First-principles data

| formula | symmetry | functional | remark | energy of formation [eV/atom] | experiment |
|---|---|---|---|---|---|
| NaAgS | P4/nmm | r²SCAN | - | -0.74 | - |
| rhombohedral AlGaMgO4 | No. 160 | MACE-MPA-0 (machine-learned potential) | - | -2.61 | - |
| orthorhombic AgY | No. 63 | r²SCAN | - | -0.32 | AgY (Pm-3m): formation enthalpy = -53.6 kJ/mol |
| cubic Cr2WTa | No. 225 | r²SCAN | - | 0.10 | - |
| triclinic CdNaKSiS2Se2 | No. 1 | PBEsol | - | -0.85 | - |
| hexagonal SnCu3 | No. 194 | HSE06 | doubtful: it includes the strain energy of another functional's geometry | -0.04 | SnCu3 (phase not stated): formation enthalpy = -8 kcal/mol (298 K) |
| trigonal BiHgLiF6 | No. 143 | RPA@r2SCAN | - | -2.27 | - |
| tetragonal Pd2CaP2 | No. 123 | r2SCAN-L | - | -0.80 | - |
| tetragonal Au4Pt5 | No. 139 | PBEsol | - | 0.06 | - |
| Ca2HgNBi | P4/mmm | HSE06 | - | -0.55 | - |
| monoclinic ZnPb2O2Br2 | No. 12 | rVV10 | - | -1.37 | - |
| hexagonal Pt2Te | No. 194 | SOGGA | - | -0.15 | - |
| orthorhombic ordered Ta3Mo0.5W1.5 | No. 38 | r2SCAN+D3(BJ) | - | -0.11 | - |
| rhombohedral Hg6CdS7 | No. 160 | PBEsol | - | -0.26 | - |
| rhombohedral Hg3Mg2S4Te | No. 160 | r2SCAN+SOC | doubtful: it includes the strain energy of another functional's geometry | -0.67 | - |
| tetragonal Zn2CdMgTe4 | No. 111 | SevenNet-0 (machine-learned potential) | - | -0.59 | - |
| BaSr5S2Se4 | Cm | HSE06 | - | -2.28 | - |
| orthorhombic ZnInScMg | No. 47 | AM05 | - | -0.30 | - |
| orthorhombic Sn2ZnPbSe4 | No. 47 | MACE-MPA-0 (machine-learned potential) | - | -0.43 | - |
| B4P2AsSb | Amm2 | SCAN+rVV10 | - | -0.08 | - |
| orthorhombic PbCd3Se4 | No. 47 | MS-PBEl | - | -0.43 | - |
| tetragonal Ga2ZnMgSr | No. 119 | PBEsol | - | -0.35 | - |
| monoclinic ordered Sr0.75Ca1.25As | No. 5 | HSE06 | - | -0.97 | - |
| cubic LiIn3 | No. 221 | TM | - | -0.15 | - |
| tetragonal ordered MgSe0.5Te0.5 | No. 123 | r²SCAN | - | -1.17 | - |
| monoclinic BiSb3S6 | No. 8 | PET-OMAD-S+D3(BJ) (machine-learned potential) | - | -0.40 | - |
| triclinic HfS2Br2 | No. 2 | r2SCAN+D3(BJ) | - | -1.49 | - |
| monoclinic Ag2Pd4Sr3Ba | No. 5 | r²SCAN | - | -0.54 | - |
| hexagonal Pd3Ru3Ge2Si | No. 174 | r2SCAN+SOC | doubtful: it includes the strain energy of another functional's geometry | -0.22 | - |
| monoclinic ordered MoS1.5Te0.5 | No. 6 | r2SCAN+D3(BJ) | - | -0.85 | - |
| tetragonal IrLa2CaBa | No. 123 | PBEsol | - | -0.26 | - |
| tetragonal RuFe2Mn | No. 139 | PBEsol | - | 0.09 | - |